First-principles data

compound, space group, system, method, mean atomic volume [Å^3/atom], experiment
Be2PI, Pna2_1, -, r2SCAN, 20.0, -
Cs2SrH4, I4/mmm, -, r2SCAN, 26.2, -
RbBaBiF6, P-6, -, r2SCAN, 16.4, -
Gd2CF, R-3m, -, r2SCAN, 16.9, -
BaAcTl2, Fm-3m, -, r²SCAN+rVV10, 35.9, -
NdRh2Sb2, P4/nmm, -, r2SCAN, 21.4, -
BiICl2, C2/m, -, optB86b-vdW, 35.2, -
Ta2RuPdSn2, P-4m2, -, r2SCAN, 19.7, -
tetragonal CoSe, P4/nmm, -, r2SCAN, 19.3, CoSe (P63/mmc): volume = 15.12 Å³/atom (diffraction)
marcasite FeTe2, -, -, r²SCAN+rVV10, 20.9, volume = 21.44 Å³/atom (diffraction)
Rb5TeCl3, P4/mmm, -, r²SCAN+rVV10, 36.2, -
B2 RhAl, Pm-3m, spin-unpolarized, r2SCAN, 13.2, -
Zr2Pd2P3, R-3m, -, r2SCAN, 17.3, -
SrNi3Zn2, P6/mmm, -, r2SCAN, 15.3, -
La3CNF2, P2_1/m, -, r2SCAN, 18.4, -
Ni2ZrAl, P6_3/mmc, -, r2SCAN, 14.5, -
rock-salt ScP, Fm-3m, -, r2SCAN, 18.8, volume = 18.74 Å³/atom (diffraction)
CaH2S2, P-3m1, -, r2SCAN, 19.7, -
CuBe2AlTe4, I-42m, -, r²SCAN+rVV10, 24.7, -
Bi2MgS4, C2/m, -, r2SCAN, 26.4, -
SrAu, Pm-3m, -, PBE, 28.4, SrAu (P21/m): volume = 29.10 Å³/atom (diffraction)
LiEr2NS2, P-3m1, -, r2SCAN, 17.4, -
EuIrP, P2_13, -, r2SCAN, 20.4, -
YRhSi3, I4mm, spin-unpolarized, r2SCAN, 16.9, -
Y2Os2Al, C2/c, -, r2SCAN, 20.7, -
L12 TiRh3, -, -, r2SCAN, 13.9, volume = 13.96 Å³/atom (diffraction)
K2SiTe3, C2/m, -, r2SCAN, 39.2, -
TbBS3, Pna21, -, r2SCAN, 19.3, "volume = 19.09 Å³/atom (298 K, diffraction)"
CsThOs4P4, P4/mmm, -, PBE, 20.5, -
CrB-type ZrAl, -, -, LDA, 18.8, -
RbMg(CO3)F, P-62m, -, r2SCAN, 13.2, "volume = 13.21 Å³/atom (293 K, diffraction)"
LiTh4Sb2Te3, P-3m1, -, r²SCAN+rVV10, 31.0, -